Cs5SnAs2P (P2_1/c, no. 14) by r2SCAN+rVV10 => formation energy -0.6 eV/atom
Cu2Ga2Te3Se (C2, no. 5) by strained cells' levels (r2SCAN, without spin-orbit coupling) => holes' deformation potential 2.3 eV
Bi13As2 (P-3m1, no. 164) by HSE06, intrinsic part, bands filled at 300 K => spin Hall conductivity in HSE06 845 ħ/e S/cm, spin Hall conductivity in HSE06 with the spin along its own flow 210 ħ/e S/cm
Gd2Ti2O7 (Fd-3m, no. 227) by r2SCAN (remark: without LO-TO splitting) => highest zone-center phonon frequency 768 cm-1
SbICl2 (P21/m) by HSE06+D3 => highest vibration at Γ, without the longitudinal shift, in HSE06 328 cm⁻¹, share of the strongest infrared line in the strength of all, in HSE06 40 %, strength of the strongest infrared line in HSE06 261 km/mol per formula unit, strength per volume of all the infrared lines in HSE06 5.20 km/mol per Å³, frequency of the strongest infrared line in HSE06 276 cm⁻¹
PtSi2 (Pa-3) by r2SCAN => spin polarisation of the current, negative for the minority spin 0.00 %, lowest plasma frequency of any direction 5.21 eV, highest plasma frequency of any direction 5.21 eV, resistivity times mean free path 11.8 10⁻¹⁶ Ω m², resistivity times mean free path, along the best axis 11.8 10⁻¹⁶ Ω m², resistivity times mean free path, along the worst axis 11.8 10⁻¹⁶ Ω m²
Ba2InUS6 (P2_1/c, no. 14) by r2SCAN, with PBEsol+U's ε∞ => static dielectric constant 20
CaAl3C3 (P63/mmc) by r2SCAN => formation energy -0.1 eV/atom
CaBe2Ge2 (P4/nmm, no. 129), (201) slab by r2SCAN => surface energy 1.0 J/m2
Cs2RbSrSiS4Br (P21/c) by r2SCAN => bulk modulus 17 GPa
YAgO2 (P63/mmc) by r2SCAN => calculated band gap 2.9 eV
CsNbO2F2 (Amm2) by r2SCAN => largest coupling of a longitudinal thickness vibration 44.4 %, largest longitudinal piezoelectric strain coefficient 85.5 pC/N, largest longitudinal piezoelectric stress coefficient 3.56 C/m², largest transverse coefficient e31,f of a clamped film 4.63 C/m², largest longitudinal piezoelectric voltage coefficient 173.4 mV m/N, largest harvesting figure e31,f²/ε 61.8 GPa
CoTe3 (Pnnm), (100) surface, no spin by r2SCAN+rVV10 => surface energy 0.6 J/m2
NbBeSi (P6_3/mmc, no. 194) by r2SCAN => shear modulus 126 GPa, Young's modulus 307 GPa
Zr2Nb3In (P4/mmm) by r2SCAN => volume 20 Å³/atom
CsSrI3 (Cmcm, no. 63) by r2SCAN => bulk modulus 13 GPa
Y8Pt8O27 (P-4m2), (112) surface by r2SCAN => surface energy 1.3 J/m2
GeTe2Se2S6O18F6 (P-1, no. 2) by r2SCAN+D4 => formation energy -1.4 eV/atom
TiSnF6 (P1, no. 1), (101) slab by r2SCAN => surface energy 0.2 J/m2
Co2BeGa (P4/mmm, no. 123) by a learned potential, on a structure that the potential relaxed and DFT didn't => volume by a learned potential, on a structure that it relaxed and DFT didn't 10.23 Å³ per atom, formation energy by a learned potential, on a structure that it relaxed and DFT didn't -0.297 eV per atom, energy above rivals by a learned potential, on a structure that it relaxed and DFT didn't 10 meV per atom
pyrite-type GeO2 by G0W0@r2SCAN (with r2SCAN's spin-orbit coupling added) => calculated least direct gap by G0W0 with spin-orbit coupling 3.38 eV, calculated excess of the least direct gap over the band gap by G0W0 with spin-orbit coupling 0.00 eV
CuHg2GaTe4 (I-4, no. 82) by r2SCAN+rVV10 => shear modulus 19 GPa, Young's modulus 51 GPa
Be2ThB2O7 (Pmn2_1, no. 31) by r2SCAN+rVV10 => net magnetic moment 0.0 μB/atom
MgSiP2 (Pna2_1, no. 33) by HSEsol => volume 21 Å³/atom; vs observed: MgSiP2 (I-42d): volume = 20.65 Å³/atom (diffraction)
Be4TeSe3 (P-43m), (331) surface by r2SCAN+rVV10 => surface energy 0.8 J/m2
Sc2Si3O9 (P-1, no. 2) by r2SCAN => static dielectric constant 9
LuBO3 (P6_3/m, no. 176), (10-10) slab by r2SCAN => surface energy 1.1 J/m2
CaIrO3-type Ga2O3 (Cmcm), no spin by r2SCAN+U => formation energy -1.9 eV/atom; vs observed: Ga2O3 (β, monoclinic, C2/m): formation enthalpy = -1089.1 kJ/mol
NaYSnTe3 (Imm2, no. 44) by r2SCAN+rVV10 => bulk modulus 38 GPa
ordered Ga0.5Al0.5F3 (R-3, no. 148), temperature: 300 by r2SCAN => lattice thermal conductivity in its best direction at 300 K by the Boltzmann equation in r2SCAN 15.60 W/(m K), mean lattice thermal conductivity with one isotope of each element at 300 K by the Boltzmann equation in r2SCAN 12.63 W/(m K), share of the heat-carrying phonons' scattering that is by four-phonon collisions at 300 K by the Boltzmann equation in r2SCAN 6.3 %, free path beyond which half of the heat is carried at 300 K by the Boltzmann equation in r2SCAN 24.6 nm, lattice thermal conductivity along a at 300 K by the Boltzmann equation in r2SCAN 11.09 W/(m K), lattice thermal conductivity along b at 300 K by the Boltzmann equation in r2SCAN 11.09 W/(m K)
La2SnO2S2 (R-3m, no. 166) by r2SCAN => density 5.47 g/cm³, energy above competing phases 49 meV/atom, cohesive energy 5.81 eV/atom
Rb2CuZnSiAs3 (Pm, no. 6), (11-1) slab by r2SCAN+rVV10 => surface energy 0.4 J/m2